At the DFT (r2SCAN) level, Zn2Si (Fm-3m, No. 225) ((001)-plane biaxial strain: -2%) (remark: without LO-TO splitting) shows a top optical phonon of 256 cm⁻¹. At the r²SCAN+D3(BJ) level, TiMo3S6Te2 (P3m1) (+3% biaxial strain in the (0001) plane, other dimensions held) (remark: without LO-TO splitting) shows a top optical phonon of 423 cm⁻¹. At the PET-OMAD-S (machine-learned potential) level, YInGaAlSb4 (Pm, No. 6) (remark: without LO-TO splitting) shows a top optical phonon of 300 cm⁻¹. According to PET-OMAD-S (machine-learned potential), BaWAs3 (C2/m, No. 12) (remark: without LO-TO splitting) has a top optical phonon of 280 cm⁻¹. According to DFT (PBEsol), hexagonal Al4SiC4 (remark: without LO-TO splitting) has a top optical phonon of 888 cm⁻¹. According to r²SCAN+D3(BJ), TiSnS4 (P3m1, No. 156) ((0001)-plane biaxial strain: -3%) (remark: without LO-TO splitting) has a top optical phonon of 404 cm⁻¹. At the MACE-MPA-0 (machine-learned potential) level, Li2CaCd2Te4 (C2/m, No. 12) (remark: without LO-TO splitting) shows a top optical phonon of 243 cm⁻¹. At the rVV10 level, Ti3STe5 (P3m1, No. 156) (using the Hf3STe5 cell parameters) (remark: without LO-TO splitting) shows a top optical phonon of 267 cm⁻¹. At the SevenNet-l3i5 (machine-learned potential) level, K2SnTeO6 (R3, No. 146) (remark: without LO-TO splitting) shows a top optical phonon of 635 cm⁻¹. At the DFT (r2SCAN) level, Al7InO12 (Pm, No. 6) (remark: without LO-TO splitting) shows a top optical phonon of 923 cm⁻¹. At the DFT (PBEsol) level, ScIn3O6 (R3) (remark: without LO-TO splitting) shows a top optical phonon of 604 cm⁻¹. According to DFT (PBEsol), ZrVGe (I4/mmm, No. 139) (remark: without LO-TO splitting) has a top optical phonon of 289 cm⁻¹. At the DFT (PBEsol) level, kesterite CZTS ((001)-plane biaxial strain: +3.6%) (remark: without LO-TO splitting) shows a top optical phonon of 322 cm⁻¹. Measurements on unstrained Cu2ZnSnS4 (I-4) find a highest zone-centre phonon of 352 cm⁻¹ (single crystal, polarised Raman scattering). At the PET-OMAD-S+D3(BJ) (machine-learned potential) level, Ga4AlAs3Sb2 (R3m, No. 160) (+2.4% biaxial strain parallel to (10-10), zero out-of-plane strain) (remark: without LO-TO splitting) shows a top optical phonon of 346 cm⁻¹. According to DFT (r2SCAN), Cd2Zn4S2TeSe3 (C2) (on the lattice of Mg2Zn4S2TeSe3) (remark: without LO-TO splitting) has a top optical phonon of 303 cm⁻¹. At the hybrid DFT (HSE06) level, Y2IrSi (Amm2, No. 38) (uniaxial ε_[001] = +2%, ε_⊥ = 0) (remark: without LO-TO splitting) shows a top optical phonon of 329 cm⁻¹. According to SevenNet-0 (machine-learned potential), Zr4TiVN6 (P3m1, No. 156) (remark: without LO-TO splitting) has a top optical phonon of 511 cm⁻¹. At the MACE-MPA-0 (machine-learned potential) level, KLaTi2O6 (Imm2, No. 44) (remark: without LO-TO splitting) shows a top optical phonon of 789 cm⁻¹. According to r²SCAN+D4, SrSiO3 (Pm-3m) (at 15 GPa) (remark: without LO-TO splitting) has a top optical phonon of 719 cm⁻¹. According to DFT (PBEsol), ZnPt2In (Pmm2) (remark: without LO-TO splitting) has a top optical phonon of 195 cm⁻¹. At the BEEF-vdW level, NiAs-type RhBi (P63/mmc) (remark: without LO-TO splitting) shows a top optical phonon of 180 cm⁻¹. At the DFT (PBEsol) level, Ba3Ti2S7 (I4/mmm) (remark: without LO-TO splitting) shows a top optical phonon of 331 cm⁻¹. According to PET-OMat-S (machine-learned potential), Pb4GeSe2Te3 (R3m, No. 160) (remark: without LO-TO splitting) has a top optical phonon of 153 cm⁻¹. At the DFT (PBEsol) level, monoclinic silver carbonate (remark: without LO-TO splitting) shows a top optical phonon of 1496 cm⁻¹. At the DFT (PBEsol) level, BaCuZnAl (R3m, No. 160) (remark: without LO-TO splitting) shows a top optical phonon of 311 cm⁻¹. At the HISS level, SnSi5C6 (Pmm2, No. 25) (remark: without LO-TO splitting) shows a top optical phonon of 944 cm⁻¹. At the rVV10 level, Co5SbTe2 (I4/mmm, No. 139) (remark: without LO-TO splitting) shows a top optical phonon of 264 cm⁻¹. At the hybrid DFT (HSE06) level, Ag6TeSe6 (R-3m, No. 166) (remark: without LO-TO splitting) shows a top optical phonon of 202 cm⁻¹. According to PET-MAD-S 1.6 (machine-learned potential), LiHBrI (Pm) (remark: without LO-TO splitting) has a top optical phonon of 2360 cm⁻¹. According to PET-OMat-S (machine-learned potential), NbRuSi (P-6m2, No. 187) ((10-10)-plane biaxial strain: +1%) (remark: without LO-TO splitting) has a top optical phonon of 358 cm⁻¹. According to vdW-DF, K3H2F (I4/mmm, No. 139) (remark: without LO-TO splitting) has a top optical phonon of 742 cm⁻¹. According to DFT (PBEsol), Nb2TaMo4 (R3m) (remark: without LO-TO splitting) has a top optical phonon of 247 cm⁻¹.